First-principles data

compound; space group; system; theory; remark; result; experimental value
orthorhombic Sc3Ir2Cu; Cmmm; -; r2SCAN; -; "lattice parameter a 4.595 Å; unit-cell parameter b 13.81 Å; c-axis lattice parameter 3.158 Å; crystallographic density Dx 9.661 g/cc; average nearest-neighbor distance 2.783 Å; shortest nearest-neighbor distance 2.779 Å"; -
In7GaSe8; -; neutral V_Se defect (site 1 of 4) in a sheet, 32-atom simulation cell; r2SCAN+D3(BJ)-ATM; doubtful; electron affinity 4.55 eV; -
orthorhombic Ga5AlN6; C222; neutral N_i defect, 24-atom simulation cell; PBEsol; -; maximum displacement of a host atom from its unrelaxed position 0.548 Å; -
Ta3NbMn2; -; (110) film, about 9 Å thick ({110} on the underlying cubic axes), with Co for the outermost Mn; r2SCAN; -; electronic density of states near the Fermi level (within about 0.2 eV) 0.817 states/eV per atom; -
hexagonal Ti2Nb2GaC3; P6_3/mmc; Zr_Ti defect, 8.33% Zr doping; r2SCAN; -; electronic density of states near the Fermi level (within about 0.4 eV) 0.427 states/eV per atom; -
triclinic Y7AuO12; P1; middle pair; PBE0; -; "theoretical maximum gap around the Fermi energy 4.145 eV; theoretical HOMO-LUMO energy gap ΔEHL 4.145 eV"; -
monoclinic SnGeO3; P2_1/c; Al_Ge defect, on 1 of 8 sublattice sites; HSE06; doubtful; net spin magnetisation per cell 1 μ_B; -
MoRu2; -; (0001)-cut slab, approximately 13 Å thick, with Ni on the outermost Ru sites; HSE06; -; theoretical band gap Eg 0.00 eV; -
triclinic LaPdAuSn2; P-1; neutral V_La defect, 30-atom simulation cell; HSE06; -; electronic density of states near the Fermi level (within about 0.4 eV) 0.373 states/eV per atom; -
monazite-type CaSO4; P2_1/c; Se_S defect, on 1 of 4 sublattice sites; PBEsol; -; ΔE_sub 3.51 eV; -
monoclinic Sn3Pt2S10; C2/m; Br_S defect (site 1 of 5), on 1 of 30 sublattice sites; rVV10; -; ΔE_sub 0.06 eV; -
rhombohedral KZn2BO3Br2; R32; Cd_Zn defect, on 1 of 14 sublattice sites; vdW-DF2; -; "theoretical maximum gap around the Fermi energy 3.374 eV; theoretical HOMO-LUMO energy gap ΔEHL 3.374 eV"; undoped KZn2BO3Br2 (R32): optical gap 5.93 eV (UV absorption)
cubic K2NaCoN6O12; Fm-3; -; HSE06; -; "theoretical maximum gap around the Fermi energy 4.434 eV; theoretical HOMO-LUMO energy gap ΔEHL 4.434 eV"; -
TiCoPtAl; I-4m2; Nb substituting for Ti, 1 in 8; r2SCAN; doubtful: it includes the strain energy of another functional's geometry; ΔE_sub 1.25 eV; -
Ta3WS6Te2; P1; neutral S vacancy (site 5 of 6), 24-atom cell; rev-vdW-DF2; -; electronic density of states near the Fermi level (within about 0.4 eV) 0.545 states/eV per atom; -
orthorhombic ScNiAlO4; Imma; neutral V_Ni defect, 28-atom cell, chemical potentials of the pure elements; r2SCAN+rVV10; not the ground state; E_form 3.52 eV; -
YRh2PtB; P2/m; La substituting for Y, 1 in 6; r2SCAN; -; electronic density of states near the Fermi level (within about 0.4 eV) 0.140 states/eV per atom; -
orthorhombic Ca2PdCuP2; Amm2; -; r2SCAN; doubtful; electronic density of states near the Fermi level (within about 0.4 eV) 0.244 states/eV per atom; -
trigonal Pt5NiAl9; P3m1; neutral V_Al defect (site 1 of 9), 45-atom cell, chemical potentials of the pure elements; vdW-DF-C09; doubtful: it includes the strain energy of another functional's geometry; E_form 2.49 eV; -
cubic ScHfIrPd; F-43m; (110) facet, t_film = 9.2 Å; HSE06; -; workfunction 3.86 eV; -
LiSr4Fe3O12; Im-3m; neutral O interstitial, 40-atom cell; PBEsol; -; "electronic density of states near the Fermi level (within about 0.4 eV) 0.207 states/eV per atom; spin polarisation in the vicinity of the Fermi level 0.92 %; maximum local spin moment 2.484 μ_B"; -
orthorhombic K3HWOS4; Pmn2_1; -; r2SCAN+rVV10; -; "theoretical maximum gap around the Fermi energy 2.569 eV; theoretical HOMO-LUMO energy gap ΔEHL 2.569 eV"; -
TiSn4S5Se5; Cm; -; LDA; -; E_f -0.56 eV atom⁻¹; -
SrN; C2/m; -; PBEsol; -; volume 20.7 A^3/atom; -